crystal; space group; system; method; remark; result; measured
monoclinic Cu2H; C2/m; neutral Cu vacancy defect, supercell size: 36 atoms, chemical potential limit: H-rich; r2SCAN; -; formation energy 0.55 eV; -
orthorhombic BaO12SrTe4; Amm2; -; MACE-MPA-0 (machine-learned potential); -; formation energy per atom -1.70 eV/atom; -
orthorhombic HfS4Sn; Imma; -; PBE; -; average electron effective mass 0.19 m0; -
TaAl12; -; (001) film, about 8 Å thick, with Ti for the outermost Al; PBE; -; work function 3.68 eV; -
CaCo2As2; -; (101) film, about 7 Å thick (on the ordered crystal's own axes); LDA; -; net magnetic moment μ 0.00 μB per atom; -
trigonal Al3As2Sb(11-20) surface; P3m1; 8.3 Å thick; HSE06@PBE; -; calculated energy band gap 1.46 eV; -
WCuAl4; Cmme; (110) surface, 4.5 Å film; r²SCAN+SOC; -; mean density of states in a window of roughly ±0.2 eV centred on EF 0.533 states/eV per atom; -
rhombohedral Sb2Se2Te; R3m; (0001) biaxial strain, ε∥ = +3%; PBE+D3(BJ); -; "a 4.230 Å; length of lattice vector c 27.68 Å"; unstrained Sb2Se2Te (R3m): a = 4.112, c = 29.495 Å (diffraction)
orthorhombic HfPtSi2; Pmn2_1; -; PBEsol; -; "a 4.076 Å; cell parameter along the b axis 5.704 Å; length of lattice vector c 5.241 Å"; -
trigonal Hf2S2Se4Zr; P3m1; substitutional As impurity at the Se site (site 3 of 4), 1 of 16 replaced; HSE06; doubtful: a missing or small moment may come from starting with too little spin, or none; "calculated widest gap in the density of states around EF 0.317 eV; calculated gap between the highest occupied and lowest unoccupied levels 0.000 eV; total magnetization of the cell 0.000 μB; largest atomic spin magnetic moment 0.000 μB"; -
ZnSnSb2; P-4m2; (001) surface, 4.7 Å film; PBE+D3(BJ); doubtful: it includes the strain energy of another functional's geometry; surface formation energy 0.44 J/m2; -
trigonal BrCl5Cu6; P31m; -; PBE; -; "hole conductivity effective mass (directional harmonic mean) 0.829 m0; mixing energy relative to CuCl and CuBr in the P63mc structure 1.922 meV atom⁻¹"; -
monoclinic ordered In0.8Al0.2As(010) surface; Cm; 8.6 Å thick; HSE06; -; calculated minimum direct band gap 1.609 eV; -
orthorhombic Ge4NbTi; F222; substitutional Ta impurity at the Nb site, x_Ta = 16.7%; r2SCAN; -; "a 5.023 Å; cell parameter along the b axis 8.673 Å; length of lattice vector c 8.808 Å; mean distance between the dopant and its 10 nearest neighbours 2.800 Å; relative variation of the volume per atom -0.003 %"; -
hexagonal HfScSi(11-20) surface; P6_3/mmc; 9.3 Å thick; RPBE; -; work function 3.05 eV; -
monoclinic C6Hf2NbTa3; Pm; substitutional F impurity at the C site (site 2 of 6), 1 of 12 replaced; PBEsol; -; mean density of states in a window of roughly ±0.4 eV centred on EF 0.287 states/eV per atom; -